Simulation summary

Crystal	Space group	Case	Functional	Remark	Result	observed
cubic O6Sr2TiZr	Fm-3m, No. 225	-	GGA-PBEsol	-	CBM effective mass 0.57 m_0	-
triclinic C16H16N2Te4	P-1, No. 2	-	DD-RSH-CAM	-	theoretical minimum direct energy gap 1.855 eV	-
TiAu8	I4/mmm	-	MACE-MPA-0 (machine-learned potential)	-	volume 17.9 Å³ per atom	-
monoclinic silicon (Si)	C2/m, No. 12	+3.6% biaxial strain in the (010) plane	evGW@r2SCAN	-	theoretical bandgap 1.34 eV	unstrained Si (diamond structure, Fd-3m): band gap 1.12 eV
rhombohedral C2CaO6Zn	R-3, No. 148	-	r2SCAN meta-GGA	-	volume 10.7 Å³ per atom	-
C20H16Br2	P-1	at 1.5 GPa	DFT-LDA	doubtful	orientationally averaged effective hole mass (harmonic average) 3.106 m_0	-
monoclinic Cu6O7Si2	C2/m, No. 12	-	GGA-PBEsol	-	volume 11.1 Å³ per atom	-
In3AlP4	Cm	-	PET-OMat-S+D3(BJ) (machine-learned potential)	-	volume 24.1 Å³ per atom	-
Zr4N3	R3m	+1.6% biaxial strain in the (0001) plane	GGA-PBEsol	-	theoretical bandgap 0.00 eV	-
tetragonal AuCd4	I4/m, No. 87	on the lattice of AuAg4	GGA-PBEsol	-	D(E) averaged from about 0.2 eV below to about 0.2 eV above EF 0.247 states/eV per atom	-
orthorhombic Ga5Zr3	Pmmm, No. 47	-	SevenNet-l3i5 (machine-learned potential)	doubtful: it relaxed to a cell whose proportions differ from the given one's by over 8%	enthalpy of formation -0.54 eV/atom	-
monoclinic CCl3F3Si	C2/m, No. 12	+0.8% uniaxial strain along [100]	HSE06+D3	-	unit-cell parameter a 11.96 angstrom; b 9.356 angstrom; length of lattice vector c 6.319 angstrom; theoretical density 1.913 g/cm3; average nearest-neighbor distance 1.669 angstrom; min. Cl–1NN distance 2.008 angstrom	CCl3F3Si (C2/m): a = 11.644, b = 9.383, c = 6.227 Å (single crystal, single-crystal X-ray diffraction, on the paper's own axes)
tetragonal CoNNbO	P4/nmm, No. 129	-	BEEF-vdW	-	enthalpy of formation -0.67 eV/atom	-
ReNiSn	P4/nmm	-	r2SCAN meta-GGA	-	theoretical density 12.10 g/cm3; average nearest-neighbor distance 2.528 angstrom	-
orthorhombic Ni5Si	Pmmn, No. 59	spins alternating (100) planes	GGA-PBEsol	-	volume 10.4 Å³ per atom	-
FeIrPt6	I4/mmm	+2% biaxial strain in the (001) plane, other dimensions held	GGA-PBEsol	-	strain-induced change in total energy 21.59 meV per atom; avg. in-plane stress (+ = tension) 11.29 GPa	-
tetragonal GeMnZr	I4/mmm, No. 139	+2.25% uniaxial strain along [001], other dimensions held	GGA-PBEsol	-	strain-induced change in total energy 6.130 meV per atom; uniaxial normal stress (compression negative) 5.535 GPa	-
monoclinic Al4Se5Te	C2, No. 5	-	r2SCAN meta-GGA	-	enthalpy of formation -0.81 eV/atom	-
tetragonal AgCo4Ru5	P4/mmm, No. 123	-	PBEsol+DMFT	-	theoretical bandgap 0.00 eV	-
cubic NiW7	Im-3m, No. 229	-	DFT-LDA	-	D(E) averaged from about 0.2 eV below to about 0.2 eV above EF 0.670 states/eV per atom	-
1T-palladium diselenide	-	+1.2% uniaxial strain along [0001]	revTPSS	-	D(E) averaged from about 0.2 eV below to about 0.2 eV above EF 0.400 states/eV per atom; ⟨vF⟩ 5.356 10⁵ m/s; strain-induced change in total energy 0.258 meV per atom; uniaxial normal stress (compression negative) 0.471 GPa	-
monoclinic C6H3F3	C2/c, No. 15	-	HSE06+D3(BJ)	-	volume 11.3 Å³ per atom	volume 11.65 Å³/atom (233 K, diffraction)
tetragonal Co4NbW2	I4mm, No. 107	-	WC	-	magnetic moment per atom 0.70 μB per atom	-
karelianite (vanadium sesquioxide)	-	+1% biaxial strain in the (11-20) plane, other dimensions held	MS-B86bl	-	magnetic moment per atom 0.80 μB per atom	-